DFT results

With MS0, we obtain for intermetallic MgSr₂Zn (Fm3̄m) an E_form of -0.04 eV/atom.
With rVV10, we obtain for Pd₄Se₃S₅ (P3m1) an incompressibility of 61 GPa.
With PET-OMat-S (machine-learned potential), we obtain for rock-salt cadmium monoxide (biaxial ε∥ = -1.2%, (001) plane) (remark: without LO-TO splitting) a highest Γ-point phonon frequency of 264 cm-1. When unstrained CdO (rocksalt, Fm-3m) is measured, the highest zone-centre phonon is 262 cm⁻¹ (infrared measurements).
With DFT-PBEsol, we obtain for Cs2TiF4Cl2 (C2/m) (+1.6% biaxial strain in the (001) plane, other dimensions held) a lowest optical-branch frequency at the BZ center (negative for an imaginary mode) of 42.53 cm-1, a direction-averaged optical dielectric constant of 2.345 and an orientationally averaged refractive index in the long-wavelength limit of 1.531.
With MS-PBEl, we obtain for iron hafnium silicide (Fe₄HfSi₃) (P4/mmm) (biaxial ε∥ = -2%, (001) plane) (remark: doubtful: the average over energy may be far from the value at the Fermi level itself, and can even change the other way) a DOS within ~0.2 eV of EF of 0.241 states/eV per atom.
Calculations on NbAsP (C2/m) with PET-OMAD-S (machine-learned potential) yield an incompressibility of 131 GPa.
Calculations on SbSBr (antimony sulfide bromide) (C2/m) with r2SCAN+D3(BJ) yield a volume of 27.2 Å3/atom. As measured, SbSBr (Pnma) has a volume of 26.18 Å³/atom (diffraction).
Calculations on MgCd₄S₂Se₃ (Imm2) (biaxial ε∥ = +3%, (001) plane) with DFT-PBEsol yield a lowest optical-branch frequency at the BZ center (negative for an imaginary mode) of 37.43 cm-1.
With DFT-PBEsol, we obtain for titanium zirconium nitride (Ti₄ZrN₄) (I4/m) a DOS within ~0.2 eV of EF of 0.474 states/eV per atom, a Voigt–Reuss–Hill shear modulus of 145.6 GPa, a Young's modulus (Voigt–Reuss–Hill average) of 364.7 GPa, an elastic stiffness constant C11 of 466.3 GPa, an elastic stiffness constant C12 of 126.1 GPa and an elastic stiffness constant C13 of 136.8 GPa.
Calculations on V2Mo3 (Fmmm) with DFT (LDA) yield a DOS within ~0.4 eV of EF of 0.661 states/eV per atom.
Calculations on intermetallic BaSrMg₄Ag₆ (P6/mmm) (biaxial ε∥ = +1.5%, (101̄0) plane) with rVV10 yield a DOS within ~0.4 eV of EF of 0.475 states/eV per atom.
Calculations on Pd2Al3Sn (Pn-3m) with DFT-HSE06 yield a theoretical band gap of 0.00 eV.
Calculations on intermetallic TiNbNi₂Zn₂ (P3̄m1) (at p = 20 GPa) with DFT-HSE06 yield a theoretical band gap of 0.00 eV.
With r2SCAN+D3(BJ)-ATM+SOC, we obtain for intermetallic ScPt₂In (I4̄m2) an E_form of -0.94 eV/atom.
With r2SCAN+SOC, we obtain for calcium yttrium nitride (Ca₂YN₂) (C2/m) a DOS within ~0.4 eV of EF of 0.148 states/eV per atom.
With PBEsol+U, we obtain for magnesium cadmium zinc oxide (MgCdZnO₃) (P3̄m1) (-1% strain applied along the [0001] axis) a theoretical band gap of 1.25 eV.
Calculations on PbZnSSe (P6₃mc) (at p = 3 GPa) with DFT-HSE06 yield a theoretical minimum direct energy gap of 2.252 eV.
Calculations on gallium aluminum phosphide (Ga₃AlP₄) (P4̄3m) with PBEsol+SOC yield a volume of 20.2 Å3/atom.
With G0W0+BSE, we obtain for BN (boron nitride) (Fmm2) (remark: doubtful: the result may have an error that comes from the set-up or the analysis) a lowest direct exciton binding energy of 0.472 eV. In experiments on BN (hBN, P63/mmc), the exciton binding energy is 149 meV (single crystal, optical absorption and cathodoluminescence).
With DFT-r2SCAN, we obtain for In₅P₂As₂Sb (R3m) a lattice parameter a of 4.323 Å, a c of 53.10 Å, a calculated density of 5.260 g/cm^3 and an average nearest-neighbor distance ⟨dNN⟩ of 2.615 Å.
Calculations on intermetallic TiAuIn₂ (P4/mmm) with DFT-PBEsol yield a (ρλ)_avg over directions of 15.70 10⁻¹⁶ Ω m², a (ρλ)_ab of 17.82 10⁻¹⁶ Ω m², a c-axis resistivity–mean free path product of 12.69 10⁻¹⁶ Ω m², a νH of 0.318, a longitudinal sound speed in the polycrystalline material of 4.071 km/s and a polycrystalline transverse sound velocity of 2.103 km/s.
With PET-OMAD-S (machine-learned potential), we obtain for sodium lithium cesium sulfide (NaLiCs₂S₂) (C2/m) a volume of 32.3 Å3/atom.
Calculations on scandium strontium tin oxide (Sc₂SrSnO₆) (R3) with SevenNet-0 (machine-learned potential) yield an E_form of -2.87 eV/atom.
Calculations on Al₃B₂P₃As₂ (R3m) (biaxial ε∥ = +0.75%, (0001) plane) with HSEsol (remark: without LO-TO splitting) yield a highest Γ-point phonon frequency of 765 cm-1.